Computed values

HSE06 gives ScFeCo2C (P4/mmm) (remark: doubtful) a cell volume per atom of 12.3 Å³ per atom. PET-OMat-S (machine-learned potential) predicts that TiRhPtAl (I-4m2) (same cell size and shape as TiCoPtAl) has a minimum optical phonon frequency ω_min at the Γ point (imaginary modes negative) of 108.4 cm^-1. r²SCAN predicts that SnGeSi (C2/m) ((100)-plane biaxial strain: -0.8%) (remark: without LO-TO splitting) has a maximum zone-center phonon frequency (no LO-TO splitting) of 437 cm^-1. MACE-MPA-0 (machine-learned potential) predicts that Ca4Mn4Sn3Ge (I4mm) (remark: not the ground state; without LO-TO splitting) has a maximum zone-center phonon frequency (no LO-TO splitting) of 185 cm^-1. MS0 gives Cd4SnS5 (I4/mmm) (P = 1 GPa) a cell volume per atom of 21.0 Å³ per atom. PBEsol gives Au2In2SnSb (R3m) (remark: without LO-TO splitting) a maximum zone-center phonon frequency (no LO-TO splitting) of 131 cm^-1. vdW-DF-cx predicts that CdZn5O6 (Pmm2) has a theoretical smallest valence-to-conduction band gap at the same k-point of 0.378 eV. r²SCAN+D4 gives Cu2AlGaS4 (I-4) (remark: doubtful: it includes the strain energy of another functional's geometry) a formation enthalpy of -0.90 eV/atom. r²SCAN predicts that TiGeSi2O8 (Immm) has an electron effective mass m* of 1.17 m_0. PBEsol predicts that MgZnHfO4 (Imma) has a bulk modulus B_0 of 150 GPa. HISS predicts that CoAuCu (P3m1) ((11-20)-plane biaxial strain: +3%) has a near-Fermi-level density of states (DOS, window half-width ≈ 0.2 eV) of 0.245 states/eV per atom, a spin polarisation near the Fermi level of -8.48 %, a largest atomic spin magnetic moment of 1.995 μ_B, an E(ε) − E(0) of 12.80 meV atom⁻¹ and a mean in-plane stress (negative in compression) of 5.240 GPa. Stillinger-Weber (force field) gives CdZn4Se2Te3 (R3m) (+2% [1-100] uniaxial strain, lateral dimensions fixed) an E(ε) − E(0) of 3.126 meV atom⁻¹ and an applied uniaxial stress (σ > 0 for tension) of 1.826 GPa. PBEsol gives Cd2HgBe2Te5 (R3m) a bulk modulus B_0 of 46 GPa. PBEsol predicts that Ga3NP2 (Imm2) ((001)-plane biaxial strain: +0.8%) has a cell volume per atom of 16.9 Å³ per atom. HSE06 gives Al2S3 (Imm2) (same cell size and shape as Al2Se3) a theoretical smallest valence-to-conduction band gap at the same k-point of 3.256 eV. As measured, unstrained Al2S3 (P61) has a band gap of 4.1 eV. r²SCAN-L predicts that InGa3Al3P7 (R3m) has an orientationally averaged effective hole mass (harmonic average) of 0.391 m_0. r²SCAN+D3(BJ) predicts that YHSe2 (Pmn21) has an orientationally averaged effective hole mass (harmonic average) of 0.542 m_0. r²SCAN+D3(BJ) predicts that LiVF6 (C2/m) (-1.2% uniaxial strain along [001]) has an E(ε) − E(0) of 0.182 meV atom⁻¹ and an applied uniaxial stress (σ > 0 for tension) of -0.434 GPa. PET-OMat-S (machine-learned potential) predicts that Sc2AuAg3 (P4mm) has an elastic constant C44 of 49.12 GPa and a Poisson's ratio (Voigt–Reuss–Hill average) of 0.314. rVV10+U predicts that Cu2MgSiSe2Te2 (Fmm2) has a cell volume per atom of 26.0 Å³ per atom. r²SCAN gives CsRbIn2O4 (I-4) an orientationally averaged effective hole mass (harmonic average) of 2.255 m_0 and a max. Γ phonon freq. (computed cell) of 675.1 cm^-1. PBEsol predicts that Sc2GeTe (P63/mmc) (+3.6% uniaxial strain parallel to [11-20]) has a minimum optical phonon frequency ω_min at the Γ point (imaginary modes negative) of 76.85 cm^-1. PBEsol predicts that Au2ZnSiO4 (I-4) has a formation enthalpy of -1.09 eV/atom. PBEsol gives AlB2 (P6/mmm) (-1.2% uniaxial strain parallel to [11-20]) (remark: without LO-TO splitting) a maximum zone-center phonon frequency (no LO-TO splitting) of 1018 cm^-1. As measured, unstrained AlB2 (hexagonal AlB2-type, P6/mmm) has a highest zone-centre phonon of 980 cm⁻¹ (Raman scattering).